{"formula": "SnSb2Te4", "sg": "R-3m", "case": "sheet, 1 layer", "xc": "LDA", "ΔHf [eV atom⁻¹]": -0.1}
{"formula": "CdBr2", "case": "neutral cadmium vacancy in a sheet, 36-atom cell, Br-rich growth conditions", "xc": "PET-OMat-S (machine-learned potential)", "formation energy [eV]": 1.3}
{"formula": "WAsBr", "case": "tellurium replacing arsenic in a sheet, +2% in-plane biaxial strain, 1 in 12 substituted", "xc": "PET-OMAD-S (machine-learned potential)", "energy of substitution [eV]": -0.1}
{"formula": "CaGa2P2", "sg": "P63/mmc", "xc": "PBE", "calculated occupied-unoccupied gap [eV]": 0.162}
{"formula": "Mo6SbS8", "sg": "R-3, #148", "case": "neutral interstitial oxygen atom, supercell size: 30 atoms, reference: pure elements", "xc": "r2SCAN", "remark": "doubtful: it includes the strain energy of another functional's geometry", "formation energy [eV]": -0.3}
{"formula": "CdPb3Te4", "sg": "R-3m, #166", "xc": "MACE-MPA-0 (machine-learned potential)", "ΔHf [eV atom⁻¹]": -0.4}
{"formula": "SnHfO4 (001) surface", "sg": "P2_1/m, #11", "case": "thickness t = 13.6 Å", "xc": "PBE", "calculated band gap [eV]": 2.0}
{"formula": "β-Si3N4", "sg": "P63/m", "case": "(0001) surface, 5.9 Å film", "xc": "HSE06@PBE", "electron affinity [eV]": 3.3, "experiment": "Si3N4 (amorphous): electron affinity = 2.1 eV"}
{"formula": "CrNbS4", "sg": "Cm", "case": "sheet, 1 layer", "xc": "PBE", "WF [eV]": 6.0}
{"formula": "GaAlY2O6", "sg": "R3, #146", "xc": "PBE", "remark": "doubtful: it includes the strain energy of another functional's geometry", "ΔHf [eV atom⁻¹]": -2.9}
{"formula": "PdRuSi4 (11-20) surface", "sg": "R-3m, #166", "case": "thickness t = 4.0 Å", "xc": "PBE", "WF [eV]": 4.7}
{"formula": "HfZrCN", "sg": "R3m", "xc": "PBEsol", "V/N [Å3/atom]": 12}
{"formula": "PtSc2 (001) surface", "sg": "Pnma, #62", "case": "thickness t = 16.5 Å", "xc": "PBEsol", "D(E) averaged from about 0.4 eV below to about 0.4 eV above EF [states/eV per atom]": 1.040}
{"formula": "β-GaSe", "sg": "P63/mmc", "case": "sheet, 3 layers", "xc": "LDA", "electron affinity [eV]": 4.2, "experiment": "GaSe (phase not stated): electron affinity = 3.35 eV"}
{"formula": "PbS", "sg": "P6_3mc, #186", "xc": "HSE06", "calculated direct band gap [eV]": 1.329, "experiment": "PbS (rocksalt, Fm-3m): smallest direct gap = 0.41 eV (300 K, direct)"}
{"formula": "beta-GaN", "xc": "PBEsol+D3", "calculated band gap [eV]": 1.8, "experiment": "band gap = 3.3 eV (cubic)"}
{"formula": "NiCoFe2 (010) surface", "sg": "Cm, #8", "case": "thickness t = 5.0 Å", "xc": "PBE", "WF [eV]": 4.3}
{"formula": "KF", "sg": "Fm-3m", "case": "(001) surface, 10.8 Å film", "xc": "PBE", "mean nearest-neighbour (NN) spacing [angstrom]": 2.688, "extent of the slab's atomic coordinates along the surface normal [angstrom]": 8.131, "min. internuclear distance [angstrom]": 2.684}
{"formula": "PtNiAl3", "sg": "P3m1", "xc": "r2SCAN+rVV10", "bulk modulus B [GPa]": 157}
{"formula": "ZnTe", "sg": "F-43m", "xc": "Stillinger-Weber (force field)", "V/N [Å3/atom]": 28, "experiment": "volume = 28.22 Å³/atom (diffraction)"}
{"formula": "chalcopyrite GaAgS2 (110) surface", "sg": "I-42d, #122", "case": "thickness t = 4.1 Å", "xc": "PW91", "remark": "doubtful: it includes the strain energy of another functional's geometry", "surface energy σ [J/m2]": 0.3}
{"formula": "GaInMgO4", "sg": "Imma, #74", "xc": "SevenNet-l3i5 (machine-learned potential)", "ΔHf [eV atom⁻¹]": -2.0}
{"formula": "RhGe", "sg": "Pnma", "case": "(001) surface, 9.7 Å film", "xc": "r2SCAN+SOC", "calculated band gap [eV]": 0.0, "experiment": "bulk RhGe (B31 (MnP type), Pnma): band gap = 0 eV (a metal, no gap)"}
{"formula": "rhombohedral CrBr3", "case": "two-dimensional structure, layer count 2", "xc": "HSE06", "electron affinity [eV]": 4.5}